Q: What does HSE06 hybrid DFT give for Cd_In in Al2InNP2 (#44) (1 in 5)?
A: The calculated max. energy gap near EF is 1.545 eV and the calculated HOMO-LUMO gap is 0.000 eV.

Task: estimate the HSE06+D3(BJ) result for a neutral Se-on-Sb antisite (site 1 of 2) in Sb2SnSe5 (P1) (32-atom cell).
Answer: calculated max. energy gap near EF 1.415 eV and calculated HOMO-LUMO gap 0.000 eV

Task: estimate the HSE06 hybrid DFT result for V_Ge^0 (site 3 of 5) in ordered Si0.5Ge2.5N4 (#6) (28-atom cell) (remark: doubtful).
Answer: calculated max. energy gap near EF 1.478 eV

Q: What does rVV10 give for Ge_Sb in Bi3SbS2Te4 (#6) (1 in 4)?
A: The calculated max. energy gap near EF is 0.205 eV and the calculated HOMO-LUMO gap is 0.000 eV.

Q: What does TPSSh give for Pt2HfMgSb2 (#43)?
A: The calculated max. energy gap near EF is 0.268 eV and the calculated HOMO-LUMO gap is 0.268 eV.

Task: estimate the TASK result for Ga substituting for In (site 1 of 3) in ScIn3S6 (R3) (1 in 12).
Answer: calculated max. energy gap near EF 2.385 eV and calculated HOMO-LUMO gap 2.385 eV

Experiment gives FeSO4F (C2/c) an ordered moment of 4.32 μB (for Fe, 2 K, neutron powder diffraction).
Q: What does HSE06 hybrid DFT give for tavorite FeSO4F (#15) (remark: not the ground state)?
A: The calculated max. energy gap near EF is 3.408 eV, the calculated HOMO-LUMO gap is 3.408 eV and the highest spin magnetic moment among all atomic sites is 4.254 μB.

Q: What does r2SCAN+rVV10 give for cadmium cyanamide (CdCN2) (#166)?
A: The calculated max. energy gap near EF is 2.752 eV and the calculated HOMO-LUMO gap is 2.752 eV.

Q: What does HSE06 hybrid DFT give for Cl_I in TlBr2I (#194) (1 in 8)?
A: The calculated max. energy gap near EF is 2.443 eV and the calculated HOMO-LUMO gap is 2.443 eV.

Task: estimate the HSE12 result for ordered ZnS0.25Se0.5Te0.25 (#82).
Answer: calculated max. energy gap near EF 2.671 eV and calculated HOMO-LUMO gap 2.671 eV

In the lab, undoped Sr2SnO4 (Cmce) shows an optical gap of 4.6 eV (roughly, at an unstated temperature, by optical absorption).
Q: What does HSE06 hybrid DFT give for Ta_Sn in strontium orthostannate (Sr2SnO4) (#138) (1 in 4)?
A: The calculated max. energy gap near EF is 4.312 eV and the calculated HOMO-LUMO gap is 0.000 eV.

Task: estimate the r2SCANh result for ordered Zn0.9375Cd0.0625S0.625Te0.375 (#156) (middle pair).
Answer: calculated max. energy gap near EF 1.200 eV and calculated HOMO-LUMO gap 1.200 eV

Task: estimate the r2SCAN+rVV10 result for V_Se^0 (site 1 of 3) in Ag2BaGeSSe3 (#1) (32-atom cell).
Answer: calculated max. energy gap near EF 0.988 eV and calculated HOMO-LUMO gap 0.988 eV

Q: What does HSE06+D3(BJ) give for Ga16RhSe15 (P3m1)?
A: The calculated max. energy gap near EF is 1.296 eV and the calculated HOMO-LUMO gap is 0.000 eV.

Q: What does r2SCAN meta-GGA give for Na_Rb (site 1 of 3) in ordered Rb1.5K0.5AuSb (#6) (1 in 12)?
A: The calculated max. energy gap near EF is 1.250 eV and the calculated HOMO-LUMO gap is 1.250 eV.

Q: What does DFT-LDA give for S_P (site 6 of 6) in Al2Ga3InP6 (#25) (8.33% S)?
A: The calculated max. energy gap near EF is 1.174 eV and the calculated HOMO-LUMO gap is 0.000 eV.

Q: What does HISS give for Bi4Sb2Se3Te6 (#156)?
A: The calculated max. energy gap near EF is 0.773 eV and the calculated HOMO-LUMO gap is 0.773 eV.

Task: estimate the DFT-LDA result for AuLaS2 (#166).
Answer: calculated max. energy gap near EF 2.062 eV and calculated HOMO-LUMO gap 2.062 eV

Q: What does SG4 give for ordered Cd0.125Zn0.875Se0.125Te0.875 (#6)?
A: The calculated max. energy gap near EF is 0.736 eV and the calculated HOMO-LUMO gap is 0.736 eV.

Q: What does DFT-LDA give for Ge_Ga in GaIn2P3 (#31) (1 in 4)?
A: The calculated max. energy gap near EF is 0.254 eV and the calculated HOMO-LUMO gap is 0.000 eV.

Task: estimate the HSE06 hybrid DFT result for Cd_Hg in HgNiF6 (#148) (1 in 4).
Answer: calculated max. energy gap near EF 3.164 eV and calculated HOMO-LUMO gap 3.164 eV

Task: estimate the HSE12s result for an atomically thin sheet of AlPSiS.
Answer: calculated max. energy gap near EF 2.602 eV and calculated HOMO-LUMO gap 2.602 eV

Task: estimate the RS-DDH result for ordered Mg0.75Zn0.25O (#44).
Answer: calculated max. energy gap near EF 5.529 eV and calculated HOMO-LUMO gap 5.529 eV

Task: estimate the HSE06 hybrid DFT result for a neutral O vacancy (2-fold site) in K2SrCr2O8 (R-3m) (52-atom cell) (remark: doubtful: the cell's symmetry or starting geometry may have kept it from a lower structure).
Answer: calculated max. energy gap near EF 1.771 eV and calculated HOMO-LUMO gap 1.081 eV